Calculated properties

crystal; symmetry; system; theory; remark; result; experiment
thortveitite-type Y2Si2O7; -; (110) surface, 10.7 Å film; PET-OMat-S (machine-learned potential); -; surface energy per unit area 0.9 J/m2; -
C; -; P_C center in a sheet, 2.08% P; PBEsol; -; calculated HOMO-LUMO energy gap ΔE_HL 0.000 eV; -
In2GaAlN4; P3m1, No. 156; V_Al^{0} center, 32-atom cell; PBEsol; -; "average outward breathing displacement of the defect's nearest neighbours 0.253 Å; maximum host-atom displacement Δr_max 0.322 Å"; -
HgMg2Se3; Imm2, No. 44; -; RPBE; -; calculated band-gap energy 1.3 eV; -
Al2GaB3N3As3; P-62m, No. 189; -; optB88-vdW; -; formation energy from the elements -0.2 eV atom⁻¹; -
In3GaSe3S; Pm, No. 6; -; PBE+D3(BJ); -; hole effective mass (harmonic mean over directions) 0.140 m_0; -
Mo4Se7S; R3m, No. 160; ultrathin sheet, 2 layers; LAK; doubtful; VBM depth below vacuum 5.2 eV; -
Hf2AlTiC4; Pmmm, No. 47; Hf_Ti^{0} center, 32-atom cell; LDA; -; density of states within about 0.4 eV of the Fermi energy 0.295 states/eV per atom; -
B2 MgY; -; (110) surface, 16.1 Å film; PBEsol; -; surface energy per unit area 1.1 J/m2; -
GeSi4C4Sn; P3m1, No. 156; V_Si^{0} center (site 3 of 4), 30-atom cell; r2SCAN+rVV10; -; density of states within about 0.4 eV of the Fermi energy 0.192 states/eV per atom; -
Ga2Al2P3As; Amm2, No. 38; Cd_Al center (next to 4 P), 25% Cd; r2SCAN; -; "calculated maximum bandgap in the neighbourhood of the Fermi energy 1.381 eV; calculated HOMO-LUMO energy gap ΔE_HL 0.000 eV"; -
MoRu; P-6m2; (11-20) surface, 8.3 Å film; PBE; -; "average nearest-neighbor distance 2.594 Å; film thickness (nucleus to nucleus) 6.661 Å; minimum interatomic distance 2.556 Å"; -
MgS2; R-3m; (11-20) surface, 10.0 Å film; r2SCAN+D4; -; VBM depth below vacuum 5.2 eV; -
TiMoSi2; Imm2, No. 44; (100) surface, 9.2 Å film; PBEsol; -; density of states within about 0.2 eV of the Fermi energy 0.547 states/eV per atom; -
K2PbPCl; Cmmm, No. 65; (100) surface, 9.8 Å film; PBE; -; calculated band-gap energy 0.0 eV; -
Mg2Pb; -; (110) thin film, about 10 Å thick; PBE; -; "lattice constant a 4.890 Å; b-axis length 6.915 Å; average nearest-neighbor distance 2.957 Å; thickness t measured between outermost atomic centres 7.823 Å"; -
wurtzite HgTe; P63mc, No. 186; (11-20) surface, 9.2 Å film; HSE06; -; electron affinity 4.0 eV; HgTe (F-43m): electron affinity = 5.5 eV
hieratite (K2SiF6); -; (110) surface, 8.6 Å film; PET-OMat-S (machine-learned potential); -; surface energy per unit area 0.2 J/m2; -
MgCd2ZnTe4; I-4, No. 82; -; PBEsol+U; -; conduction-band effective mass 0.10 m_0; -
Na2LiAlF6; Fm-3m; -; PBE; -; formation energy from the elements -3.1 eV atom⁻¹; -
Cs2PbSnBr2Cl4; I4/mmm; -; PBEsol; -; volume 36 A^3/atom; -
MoFeCuMg; P4mm; -; PBEsol; -; "density of states within about 0.2 eV of the Fermi energy 0.667 states/eV per atom; average v_F 3.377 10⁵ m/s; spin polarisation near the Fermi level -33.91 %; largest atomic spin magnetic moment 2.420 μB"; -
K2PdAs2; Cmcm, No. 63; (100) surface, 13.2 Å film; RPBE; doubtful: it includes the strain energy of another functional's geometry; surface energy per unit area 0.2 J/m2; -
zinc-blende ZnTe; -; -; PBE; -; volume 29 A^3/atom; volume = 28.22 Å³/atom (diffraction)
alpha-Sn; Fd-3m, No. 227; (110) surface, 6.9 Å film, hydrogen-capped; PBEsol; -; VBM depth below vacuum 4.6 eV; -
orthorhombic TiNiSi; Pnma; (010) surface, 5.4 Å film; r2SCAN; -; WF 4.6 eV; -
NaBiO2; P21/m, No. 11; (001) surface, 6.5 Å film; r2SCAN; doubtful: the cells may differ in a second way, such as a distortion that only some of them made, so their differences needn't come from the stated change; VBM depth below vacuum 4.5 eV; -
IrPtSi2; P21/m, No. 11; (010) surface, 5.3 Å film; LDA; -; density of states within about 0.2 eV of the Fermi energy 0.431 states/eV per atom; -
face-centered cubic Ni; -; -; LDA; -; volume 10 A^3/atom; volume = 10.94 Å³/atom (293 K, diffraction)
SiGe; P1, No. 1; As_Ge center (site 6 of 6), 1 in 24; PBE; -; ΔE_sub 0.4 eV; -
NbMoN2; P-6m2, No. 187; -; PBEsol; -; "lattice constant a 2.932 Å; c-axis length 5.447 Å"; -
BiSbSeTe2; R3m; -; PBE+D3(BJ); -; formation energy from the elements -0.2 eV atom⁻¹; -